Calculated properties

| formula | space group | case | theory | remark | magnetic moment [μB/atom] | observed |
|---|---|---|---|---|---|---|
| Ni₅Pt₇ | Pmm2, #25 | (010) biaxial strain, ε = +2% | DFT (r2SCAN) | - | 0.54 | - |
| PdFe₃Ir₃ | Cmcm, #63 | P = 6 GPa | DFT (PBEsol) | - | 0.00 | - |
| Pd₃Fe₅Mn₂ | P2/m, #10 | - | hybrid DFT (HSE06) | - | 2.54 | - |
| Pd3Ni5 | P4/mmm | - | DFT (LDA) | - | 0.53 | - |
| MnN₂Se₂ | P3̄m1, #164 | (0001) biaxial strain, ε = +1.5% | DFT (PBEsol) | - | 0.59 | - |
| Zn₃FeY₄ | P4/mmm, #123 | - | hybrid DFT (HSE06) | doubtful: the cell isn't fully relaxed | 0.19 | - |
| MnRb₂CsO₄ | I4̄2m, #121 | P = 1 GPa | ωB97X | - | 0.25 | - |
| FeLiF₆ | R3̄, #148 | - | MS1 | - | 0.38 | - |
| Al₄In₂YNd | P4/mmm, #123 | - | DFT (r2SCAN) | - | 0.40 | - |
| SnNiRhPrSb | P4/nmm, #129 | - | PBEsol+SOC | - | 0.45 | - |
| AlFe₃B₄ | Pmmm, #47 | - | DFT (LDA) | - | 0.37 | - |
| HfWVTe6 | P3m1 | - | MS-PBEl | - | 0.15 | - |
| Fe6In2SnPb3 | Imm2 | at 9 GPa | hybrid DFT (HSE06) | not the ground state | 1.30 | - |
| ilmenite-type TiNiO₃ | - | - | vdW-DF2 | - | 0.40 | saturation moment per atom = 0.446 μB (in a saturating field, 1.5 K, pulsed-field magnetisation) |
| PtMn₂ | P3̄m1, #164 | P = 20 GPa | BEEF-vdW | - | 1.96 | - |
| V2SnS4Se2 | P3m1 | - | rMS-RPBEl | - | 0.18 | - |